Computed values

- YTiO3 [Cc]: r2SCAN+U electron effective mass for density of states calculations 3.6 m_e, conduction-band effective DOS at 300 K 1.7e+20 cm^-3, spacing of the two lowest conduction bands in the spin channel of the CBM 0.07 eV, effective hole mass 42 m_e, hole DOS mass mdh 19 m_e, effective density of states for holes at T = 300 K 2.1e+21 cm^-3
- Ca1 Ga2 Pd2 Sc1 [P-3m1]: r2SCAN meta-GGA wavelength at the reflectance minimum 510 nm, R at the reflectance dip 44 %
- Ge3 N3 Sc4 Ti2 [C2/c]: r2SCAN meta-GGA electronic density of states at the Fermi level N(EF) 0.31 per eV per atom
- Br6 K3 Np1 [P21/c]: r2SCAN+U Np local moment 3.78 Bohr magnetons
- Hf1 Na2 Se6 U2 [C2/m]: r2SCAN+rVV10 U local moment 2.56 Bohr magnetons, Hf local moment 0.14 Bohr magnetons
- La2Pt4Al3Ge [P-4m2]: r2SCAN meta-GGA volume-normalised absorption cross-section of a small spherical particle in water over 400–700 nm 24 μm²/μm³, volume-normalised absorption cross-section of a small spherical particle in water over 700–1350 nm 5.6 μm²/μm³
- Si [Pbam]: HSE06 hybrid DFT calculated smallest direct gap 1.64 eV, bandgap calculated with spin–orbit coupling (SOC) 1.50 eV; vs observed: Si (Fd-3m): smallest direct gap = 3.5 eV (298 K, at zone centre); Si (cubic, Fd-3m): band gap = 1.11 eV
- B3 Ca4 Gd1 O10 [Cm]: HSE06 hybrid DFT calculated E_gap 6.18 eV
- C9H12N2O2S [P21]: HSE06 hybrid DFT calculated smallest direct gap 5.36 eV, bandgap calculated with spin–orbit coupling (SOC) 5.19 eV
- Ga3 Ni1 Sn2 Y3 [P-62m]: r2SCAN meta-GGA Y 4d PDOS at EF (states/eV/Y atom) 0.66, Ni 3d PDOS at EF (states/eV/Ni atom) 0.98, Ga 4s PDOS at EF (states/eV/Ga atom) 0.096, Ga 4p PDOS at EF (states/eV/Ga atom) 0.22, Sn 5s PDOS at EF (states/eV/Sn atom) 0.026, Sn 5p PDOS at EF (states/eV/Sn atom) 0.29
- Au2 Br6 Np1 [C2/c]: r2SCAN+rVV10 abs(m_spin) on Np (SOC) 2.79 Bohr magnetons, net spin moment with SOC 2.88 μB per formula unit
- Ru1 Si1 Zr1 [P-62m]: r2SCAN meta-GGA electron occupation of the 4d subshell per zirconium atom 3.0, mean energy of the filled zirconium 4d states measured from the Fermi level -2.82 eV, electron occupation of the 4d subshell per ruthenium atom 7.4, mean energy of the filled ruthenium 4d states measured from the Fermi level -2.75 eV, electron occupation of the 3p subshell per silicon atom 2.9, mean energy of the filled silicon 3p states measured from the Fermi level -3.65 eV
- Cu4 Ga3 Sr2 Zn1 [P-4m2]: r2SCAN meta-GGA lightness in the CIE L*a*b* color space 88, CIELAB red-green coordinate a* -3, b* value 6, colour coordinate C* (CIELAB) 7
- Cs2 In1 Sc1 Te4 [Fddd]: r2SCAN+rVV10 Sc–Te nearest-neighbor distance 2.78 Å, In–Te nearest-neighbor distance 2.80 Å, Cs–Te nearest-neighbor distance 4.01 Å
- Au3 Ca2 Ga4 Rh1 [P-4m2]: r2SCAN meta-GGA electronic density of states at the Fermi level N(EF) 0.33 per eV per atom
- C14H18MgO [C2/c]: r2SCAN+rVV10 H–C nearest-neighbor distance 1.08 Å, C–O nearest-neighbor distance 1.46 Å, Mg–O nearest-neighbor distance 2.08 Å
- N2 Si1 Sr1 [Pna21]: r2SCAN meta-GGA calculated E_gap 3.56 eV; vs observed: N2 Si1 Sr1 (P21/c): band gap = 4.2 eV (powder, diffuse reflectance)
- Al2 Y2 Zn15 [R-3m]: r2SCAN meta-GGA avg. Bader charge (Y) 1.60 e, avg. Bader charge (Zn) -0.26 e, avg. Bader charge (Al) 0.38 e
- Ba3 O5 Sc2 Te1 [P4/mmm]: r2SCAN+SOC energy separation of the spin-split valence bands 0.00 meV, linear-in-k valence-band spin-splitting parameter 0.00 eV Å, energy separation of the spin-split conduction bands 0.00 meV, spin-splitting coefficient αCB 0.00 eV Å
- Co3 Sc1 Zn9 [C2/m]: r2SCAN meta-GGA Sc local moment 0.06 Bohr magnetons
- F5 Ga1 In2 [P4/mmm]: HSE06 hybrid DFT calculated smallest direct gap 3.99 eV, bandgap calculated with spin–orbit coupling (SOC) 3.74 eV
- C10H12N2NiO6S2 [P-1]: r2SCAN+rVV10 E_f -0.40 eV atom⁻¹
- Ba3 Ge2 Sr1 [Ibam]: r2SCAN meta-GGA electron mass parallel to the a-axis 0.090 m_e, electron effective mass along c 0.10 m_e, me*[010] 1.2 m_e
- B4 Co4 Y1 [P42/nmc]: r2SCAN meta-GGA magnetic moment 0.00 μ_B/atom
- Ag1 Cl8 Cu2 Pu1 [P-1]: r2SCAN+U+rVV10 occupied Pu 5f band center relative to the valence band maximum -1.68 eV, electron occupation of the 3p subshell per chlorine atom 5.4, occupied Cl 3p band center relative to the valence band maximum -2.82 eV
- Br1 C2 Ca1 Yb1 [P-1]: HSE06 hybrid DFT bandgap calculated with spin–orbit coupling (SOC) 0.00 eV
- Ag3 As2 O8 [P1]: r2SCAN meta-GGA electron effective mass for density of states calculations 3.9 m_e, conduction-band effective DOS at 300 K 1.9e+20 cm^-3, spacing of the two lowest conduction bands in the spin channel of the CBM 0.14 eV, ΔE from CBM to opposite-spin CBM 0.06 eV, effective hole mass 3.6 m_e, hole DOS mass mdh 3.3 m_e
- Na2 S5 [Pba2]: HSE06 hybrid DFT calculated smallest direct gap 2.64 eV, bandgap calculated with spin–orbit coupling (SOC) 2.52 eV
- YCu2F6 [C2/m]: r2SCAN+U Y 4d PDOS at EF (states/eV/Y atom) 0.025, Cu 3d PDOS at EF (states/eV/Cu atom) 1.57, F 2p PDOS at EF (states/eV/F atom) 0.089
- C14H12CuN6O2S2 [P-1]: HSE06 hybrid DFT largest magnitude of the magnetisation integrated over one Cu-centred atomic sphere 0.74 Bohr magnetons
- C15H12N4O4S [P-1]: r2SCAN+rVV10 CBM effective mass 47.00 m_e
- Cu4 La1 Y1 [Immm]: r2SCAN meta-GGA ε2^inter(0.5 eV) 94, ε2^inter(0.75 eV) 76, ε2^inter(1 eV) 46, ε2^inter(1.25 eV) 30, ε2^inter(1.5 eV) 19, ε2^inter(2 eV) 7.2